C6H12N2S4 (C2/m): theory against experiment

### Volume
| source | value | notes |
|---|---|---|
| r2SCAN+rVV10 | 10.79 Å³/atom | calculated |
| expt. | 11.78 Å³/atom | 298 K, diffraction |